r2SCAN gives Sr₂MgAl₇ (P4̄m2) an atomic volume of 22.8 Å3/atom.

rVV10 gives C₈H₉NSe (P1̄) (at 1.5 GPa) an atomic volume of 9.3 Å3/atom.

r2SCAN+D3(BJ) gives C₁₈H₁₈Cl₂N₂O₂ (P1̄) an atomic volume of 9.7 Å3/atom. Experiment gives it a volume of 10.47 Å³/atom (295 K, diffraction).

r2SCAN+SOC gives ordered Hf₀.₅Zr₁.₅PbAs (P3m1) an atomic volume of 22.7 Å3/atom.

BEEF-vdW gives Pd₃InSn₂Sb₆ (R3̄) an atomic volume of 26.1 Å3/atom.

r2SCAN+rVV10+SOC gives Mg₃RuPd₂InPb₂ (Amm2) an atomic volume of 19.0 Å3/atom.

SevenNet-0 (machine-learned potential) gives PdTa₂O₆ (Cmmm) an atomic volume of 12.4 Å3/atom.

r2SCAN gives Cu₂SnS₂Se (Cmc2₁) an atomic volume of 21.0 Å3/atom.